Computed values

When BeSiAs2 (Pna21) is calculated with PBEsol, the cell volume per atom is 18.7 Å3/atom.

When Hf4O (Pm-3m) is calculated with rev-vdW-DF2, the cell volume per atom is 17.9 Å3/atom.

We ran PBEsol on Ca2AsF (Pmmn) and found that its cell volume per atom is 21.8 Å3/atom.

We ran r²SCAN+D3(BJ) on CuF3 (copper(III) fluoride) (C2/m) (-0.8% biaxial strain in the (001) plane) and found that its cell volume per atom is 11.9 Å3/atom.

When B3N2P (I-4m2) (-0.8% uniaxial strain along [110]) is calculated with r²SCAN, the cell volume per atom is 7.6 Å3/atom.

We ran PBEsol on MoWPt10 (C2/m) and found that its cell volume per atom is 15.0 Å3/atom.

When SiGeO4 (P1) is calculated with rigid-ion Morse (force field) (remark: doubtful), the cell volume per atom is 13.4 Å3/atom.

We ran HSE06 on YMnCoGe2 (F222) (remark: doubtful: the cell isn't fully relaxed) and found that its cell volume per atom is 17.7 Å3/atom.

When GeSi3 (P-4m2) is calculated with PET-OMat-S (machine-learned potential), the cell volume per atom is 21.1 Å3/atom.

We ran HSE06 on TlGeSbBr6 (P312) and found that its cell volume per atom is 37.4 Å3/atom.

When CaLa2Hg3 (P4/mmm) is calculated with LDA, the cell volume per atom is 26.5 Å3/atom.

When ZrTa2Rh9 (P-3m1) (+1% uniaxial strain along [11-20]) is calculated with PBEsol, the cell volume per atom is 14.5 Å3/atom.

We ran CAM-B3LYP on InGa2AlSb4 (P-42m) and found that its cell volume per atom is 30.3 Å3/atom.

When Li4SrN2 (I41/amd) is calculated with PBEsol+D3, the cell volume per atom is 13.6 Å3/atom.

When Mg3BiClI2 (Pm) is calculated with PBEsol, the cell volume per atom is 36.5 Å3/atom.

When Na2TlBiI6 (R3) is calculated with PBEsol, the cell volume per atom is 40.7 Å3/atom.

When GeO2 (germania) (Cmc21) is calculated with rVV10, the cell volume per atom is 11.2 Å3/atom. Measurements on GeO2 (P42/mnm) find a volume of 9.26 Å³/atom (diffraction).

We ran r²SCAN on B8 magnesia and found that its cell volume per atom is 9.4 Å3/atom. Experiment gives MgO (Fm-3m) a volume of 9.34 Å³/atom (diffraction).

When GaSc3N3As (P3m1) is calculated with r²SCAN, the cell volume per atom is 16.1 Å3/atom.

When NbTa3 (P42/mmc) is calculated with HSE06, the cell volume per atom is 18.5 Å3/atom.

We ran HSE06 on Ta2PtPd (Cmmm) (+0.5% biaxial strain in the (001) plane) and found that its cell volume per atom is 16.1 Å3/atom.

We ran HSE06 on Zr2TiCu (P4/mmm) (+2% biaxial strain in the (100) plane) and found that its cell volume per atom is 19.3 Å3/atom.

We ran vdW-DF-C09 on BaTaP2 (R-3m) and found that its cell volume per atom is 21.9 Å3/atom.

When V2CO (P4/mmm) is calculated with MACE-MPA-0 (machine-learned potential) (remark: not the ground state), the cell volume per atom is 10.8 Å3/atom.